First-principles data

With DFT (PBEsol), we obtain for a Cu substitutional on Ni in NiO (R-3m, rhombohedral) (1 of 14 replaced) a total magnetization of the cell of 1 μB and a largest atomic spin magnetic moment of 1.284 μB.

Calculations on a neutral Sn-on-Si antisite defect (site 2 of 2) in SnGeSi2O8 (Cmm2, orthorhombic) (cell size N_atoms = 24) with HSE06@PBE yield a computed maximum gap around the Fermi energy of 4.217 eV and a computed HOMO-LUMO gap of 4.217 eV.

With HSE06@PBE, we obtain for the (100) IrSbS surface (Pmn21, orthorhombic) (thickness t = 3.8 Å) a computed E_gap of 0.79 eV.

With DFT (PBE), we obtain for TiMo2NiGe8 (Pm) an average nearest-neighbor distance around Mo (CN = 9) of 2.681 Å.

Measurements on bulk LiGaS2 (orthorhombic Pna21) find a band gap of 4.15 eV (single crystal, optical absorption). Calculations on the (100) surface of LiGaS2 (Pna21) (16.4 Å film) with PBE0@PBE yield a computed direct band gap of 4.371 eV.

With DFT (r2SCAN), we obtain for a Sn substitutional on Al in AlIn3S6 (R3, rhombohedral) (1 of 4 replaced) (remark: doubtful) a total magnetization of the cell of 0.926 μB and a largest atomic spin magnetic moment of 0.165 μB.

Calculations on a S substitutional on Se (site 1 of 2) in Na2Ga2Se3 (C2/m, monoclinic) (1 of 12 replaced) with PET-OMat-S (machine-learned potential) yield an energy of substitution of -0.13 eV.

With PBE+D3, we obtain for a neutral Au monovacancy (next to 7 In and 1 Sn) in Au2In3Sn (R3m, rhombohedral) (cell size N_atoms = 24) an average DOS within approximately ±0.4 eV of the Fermi level of 0.361 states/eV per atom.

Calculations on a Sb substitutional on Te in NbWS3Te (P3m1, trigonal) (ε_biaxial = +0.8%, strain plane (0001) in the ordered-cell basis, doping level 1/4) with DFT (LDA) (remark: doubtful) yield an average DOS within approximately ±0.4 eV of the Fermi level of 0.543 states/eV per atom.

With hybrid DFT (HSE06), we obtain for an atomically thin sheet of CuGaBr4 (P2/m, monoclinic) (layer count 1) a conduction band minimum below the vacuum level of 4.51 eV.

Calculations on an atomically thin sheet of Al2TeSe with PBE+D3(BJ) (remark: doubtful) yield a conduction band minimum below the vacuum level of 3.39 eV.

With DFT (PBEsol), we obtain for Sn substituting for Zr (site 2 of 2) in HfZr3N4 (R-3m) (1 in 12) a length of lattice vector a of 3.224 Å, a cell parameter along the c axis of 31.61 Å, a mean dopant-site bond length (CN = 6) of 2.330 Å and a change in average atomic volume of 1.442 %.

Calculations on the (110) RuFe2Ni surface (P4/mmm, tetragonal) (thickness t = 4.2 Å) with DFT (r2SCAN) (remark: doubtful: it includes the strain energy of another functional's geometry) yield an E_surf of 2.17 J/m².

With DFT (LDA), we obtain for an atomically thin sheet of Pb3Si2C3 (P3m1, trigonal) (layer count 1) (remark: doubtful) a cleavage energy of 0.48 J/m².

With DFT (PBEsol), we obtain for the (100) surface of alpha-ZrSi (Pnma) (6.9 Å film) an average nearest-neighbor distance of 2.546 Å, a slab thickness between the outermost nuclei of 5.365 Å and a smallest interatomic separation of 2.422 Å.

With DFT (PBE), we obtain for the (010) SnSiO4 surface (Cmmm, orthorhombic) (thickness t = 6.4 Å) (remark: doubtful: it includes the strain energy of another functional's geometry) an E_surf of 0.88 J/m².

Calculations on CdHgS2 (R3m) with DFT (PBE) yield a length of lattice vector a of 4.217 Å, a cell parameter along the c axis of 20.60 Å, a density of 5.920 g/cm^3, an average nearest-neighbor distance of 2.575 Å and a smallest interatomic separation of 2.570 Å.

Experimentally, SnS (Pnma) has an electron affinity of 3.65 eV (single crystal, 300 K, XPS and IPES). With DFT (PBE), we obtain for a (110) slab of herzenbergite (SnS) (thickness t = 3.8 Å) a conduction band minimum below the vacuum level of 4.22 eV.

Calculations on the (10-11) surface of MgAl4 (R-3m) (10.1 Å film) with MEAM (force field) yield an E_surf of 0.79 J/m².

Calculations on a neutral Se monovacancy (site 2 of 3) in In4Se3S (P3m1, trigonal) (cell size N_atoms = 32) with HSE06@PBE yield a computed maximum gap around the Fermi energy of 0.813 eV and a computed HOMO-LUMO gap of 0.813 eV.

Calculations on an atomically thin sheet of BiInBr6 (at an in-plane biaxial strain of +2.4%) with hybrid DFT (HSE06) yield a conduction band minimum below the vacuum level of 3.84 eV.

With DFT (LDA), we obtain for the (110) SnSSe surface (I41md, tetragonal) (thickness t = 5.3 Å) a conduction band minimum below the vacuum level of 4.89 eV.

With DFT (LDA), we obtain for PtAu (P4/mmm, tetragonal) a volume per atom of 15.7 Å³ per atom.

Calculations on a Ga substitutional on Sc in ScAlO3 perovskite (1 of 8 replaced) with PET-OMat-S (machine-learned potential) yield an energy of substitution of 4.80 eV.

With DFT (LDA), we obtain for an atomically thin sheet of MoW3S8 a computed E_gap of 1.89 eV.

Calculations on the (010) IrCo2Al surface (Immm, orthorhombic) (thickness t = 6.1 Å) with DFT (PBEsol) yield an average DOS within approximately ±0.2 eV of the Fermi level of 1.042 states/eV per atom, a spin polarization ratio near the Fermi energy of -49.98 % and a largest atomic spin magnetic moment of 1.801 μB.

With r2SCAN+rVV10, we obtain for the (11-20) AlB2-type ThAl2 surface (thickness t = 8.8 Å) an average DOS within approximately ±0.2 eV of the Fermi level of 0.744 states/eV per atom.

With AM05, we obtain for the (100) HfTiO4 surface (P21, monoclinic) (thickness t = 4.9 Å) a VBM depth below vacuum of 7.22 eV.

Measurements on Mg2Si (Fm-3m) find a band gap of 0.77 eV (cubic). With r2SCAN+D3(BJ), we obtain for Mg2Si (Fm-3m) a computed maximum gap around the Fermi energy of 0.438 eV and a computed HOMO-LUMO gap of 0.438 eV.

Calculations on the (110) chalcopyrite AgInSe2 surface (thickness t = 6.6 Å) with DFT (PBE) yield an average nearest-neighbor distance of 2.585 Å, a slab thickness between the outermost nuclei of 5.043 Å and a smallest interatomic separation of 2.539 Å.

With PET-OMat-S (machine-learned potential), we obtain for a neutral N monovacancy (site 1 of 2) in orthorhombic MgSiN2 (32 atoms per supercell, pure elements as reference) an energy of formation of 4.52 eV.

Calculations on a neutral Ba interstitial in BaTiS3 (Pm) (30-atom cell) with DFT (PBE) yield a maximum host-atom displacement of 1.448 Å.